{"compound": "cubic ZnS(110) surface", "system": "slab thickness = 3.9 Å", "method": "PBEsol+D3", "ionisation energy [eV]": 6.20, "experimental value": "ionisation energy 7.5 eV ((110) face, photoemission)"}
{"compound": "Si2P2O", "space_group": "Cmc21", "system": "(010) surface, 12.7 Å film", "method": "PBEsol", "ionisation energy [eV]": 5.25}